Simulation summary

Crystal; Symmetry; System; observed; Method; Remark; Result
α-germanium(II) telluride; -; -0.8% biaxial strain parallel to (101̄0); unstrained GeTe (distorted rock salt, R3m): band gap = 0.6 eV; hybrid DFT (HSE06); -; calculated band gap 0.51 eV
Ti₃W₃Al₂C₄ (titanium tungsten aluminum carbide); P3m1; -; -; vdW-DF-cx; -; volume 12.2 Å³/atom
In₃GaP₄ (indium gallium phosphide); P3m1; uniaxially strained by +2% along [11̄00], zero transverse strain; In0.75Ga0.25P (P63mc): band gap = 1.6 eV (nanostructure, 10 K, photoluminescence assigned to band-to-band emission); HSE06@PBE; -; calculated smallest direct gap 0.974 eV
InGaSc₂N₄ (indium gallium scandium nitride); R3m; +3% biaxial strain parallel to (0001); -; CHGNet 0.3.0 (machine-learned potential); -; volume 14.6 Å³/atom
diamond-cubic Ge; Fd-3m; -; volume = 22.63 Å³/atom (298 K, diffraction); RPBE; -; volume 24.6 Å³/atom
Sc2InGaO6; P-3m1; +1.6% biaxial strain in the (0001) plane, other dimensions held; -; DFT (PBEsol); -; "mean distance to the nearest neighbour 2.078 Å; shortest distance from O to its first shell of neighbours 1.971 Å; longest distance from O to its first shell of neighbours 2.232 Å"
Si₃C₂Sn; P3m1; under 4 GPa; -; LAK; -; density of states within about 0.2 eV of the Fermi level 0.262 states/eV per atom
SnSiO₄; Cmmm; +2.25% shear, axes [001] and [010]; -; HSE06@PBE; -; calculated band gap 4.17 eV
ZrMoCN; P3m1; -; -; r2SCAN+rVV10; -; "density of states within about 0.2 eV of the Fermi level 0.716 states/eV per atom; mean Fermi velocity 2.986 10⁵ m/s"
In₂SeS; R3m; -; -; PBE+D3(BJ); doubtful; lattice constant c 24.43 Å
Ge2SSe; -; sheet; -; PET-OMat-S (machine-learned potential); without LO-TO splitting; top optical phonon 317 cm-1
Cu₂InAlO₄ (copper indium aluminum oxide); P6̄m2; uniaxially strained by +2% along [0001], zero transverse strain; -; DFT (PBEsol); -; "mean distance to the nearest neighbour 1.920 Å; shortest distance from Cu to its first shell of neighbours 1.864 Å; longest distance from Cu to its first shell of neighbours 1.875 Å"
alpha-aluminium; -; -3.6% biaxial strain parallel to (110); unstrained Al (Fm-3m): volume = 16.41 Å³/atom (diffraction); MEAM (force field); -; volume 16.1 Å³/atom
Ti-W-Ru compound TiWRu₂; P4/mmm; -4.5% biaxial strain parallel to (001); -; DFT (r2SCAN); -; volume 14.1 Å³/atom
Ba₂F₃Cl; R3m; at the lattice parameters of Sr₂F₃Cl; -; DFT (PBEsol); -; static permittivity 6.2
YAg₃B (yttrium silver boride); Pm3̄m; -; -; DFT (PBEsol); -; bulk modulus 114 GPa